Simulation summary

Within PBE+U, Au₂Ni₂V₂O₁₁ (C2/m) is found to have a volume of 13 Å³ per atom.
Hf₂TiRu (P4/mmm) was studied in OFR2, where its volume equals 18 Å³ per atom.
Within vdW-DF2, vacancy-ordered double perovskite Rb₂PtCl₆ (Fm3̄m) (+1% biaxial strain parallel to (001)) is found to have a volume of 29 Å³ per atom. When unstrained Rb2PtCl6 (Fm-3m) is measured, the volume is 26.81 Å³/atom (diffraction).
Ba₂PVN₄ (P4mm) was studied in PBEsol, where its volume equals 15 Å³ per atom.
Ag3Al5 (Cm) (+2% biaxial strain in the (001) plane) was studied in r2SCAN, where its volume equals 17 Å³ per atom.
Within r2SCAN, Na₂Ba₂UO₂S₄ (P1̄) (+3.6% uniaxial deformation along [001]) is found to have a volume of 24 Å³ per atom. As measured, unstrained Na2Ba2UO2S4 (P-1) has a volume of 22.92 Å³/atom (100 K, diffraction).
Within PET-OMat-S (machine-learned potential), Ag₃TeSe₄ (Cmmm) (+1% uniaxial deformation along [001]) (remark: doubtful: the cells may differ in a second way, such as a distortion that only some of them made, so their differences needn't come from the stated change) is found to have a volume of 23 Å³ per atom.
Within MACE-MPA-0 (machine-learned potential), B2PAs (R3m) (-1.2% biaxial strain in the (10-10) plane) is found to have a volume of 13 Å³ per atom.
Ba₂BiAsO₆ (Fm3̄m) was studied in r2SCAN, where its volume equals 14 Å³ per atom.
In₂SSeTe (Pm) was studied in PET-OMat-S+D3(BJ) (machine-learned potential), where its volume equals 28 Å³ per atom.
Within r2SCAN, TiNb3B4 (Pmm2) is found to have a volume of 11 Å³ per atom.
Sr₂Sc₂O₅ (P4/mmm) was studied in SCAN+rVV10, where its volume equals 14 Å³ per atom.
Within PBEsol, Fe₂PtAl₃ (P4/mmm) (-1% uniaxial deformation along [100]) is found to have a volume of 12 Å³ per atom.
Within PBEsol, CdZrF₆ (Cmme) is found to have a volume of 13 Å³ per atom.
Within N12, Hf₄CN (I4̄m2) is found to have a volume of 15 Å³ per atom.
Within rev-vdW-DF2, HfTi₂Te₆ (P3̄1m) (-2.4% biaxial strain parallel to (0001)) is found to have a volume of 27 Å³ per atom.
Within rev-vdW-DF2, GePBr (P63mc) (at 3 GPa) is found to have a volume of 21 Å³ per atom.
Within GFN1-xTB (tight binding), B₆NAs₅ (Pmm2) is found to have a volume of 12 Å³ per atom.
Within MACE-MPA-0 (machine-learned potential), Ag (Fm-3m) is found to have a volume of 18 Å³ per atom. As measured, it has a volume of 17.06 Å³/atom (diffraction).
Within rVV10, 1T-NbSe₂ (-1.2% uniaxial deformation along [112̄0]) is found to have a volume of 22 Å³ per atom. In experiments on unstrained NbSe2 (P-6m2), the volume is 22.24 Å³/atom (diffraction).
C₁₀H₈N₂S₂ (P2₁/c) (under 1 GPa) was studied in r2SCAN+D3(BJ), where its volume equals 10 Å³ per atom. Measurements on C10H8N2S2 (P21/c) at ambient pressure find a volume of 10.94 Å³/atom (153 K, diffraction).
YWO₄ (I4₁/a) (under 3 GPa) was studied in PET-OMat-S (machine-learned potential), where its volume equals 12 Å³ per atom.
Ti₃Pt₂NiSi₃ (P3m1) was studied in r2SCAN, where its volume equals 16 Å³ per atom.
Within r2SCAN, Rb2AsGeH (P21/m) is found to have a volume of 29 Å³ per atom.